Calculated properties

DFT (r2SCAN) gives hexagonal InN a V/N of 15.6 Å^3/atom. Experimentally, it has a volume of 15.39 Å³/atom (diffraction).